Benchmark for ψ-Au3In2

Lattice constant c. Calculations give 5.662 Å with PBEsol, 5.738 Å with r2SCAN and 5.761 Å with PBE. Measurements give 5.659 Å (X-ray diffraction).

Lattice constant a. Calculations give 4.591 Å with PBEsol, 4.694 Å with PBE and 4.625 Å with r2SCAN. Measurements give 4.537 Å (X-ray diffraction).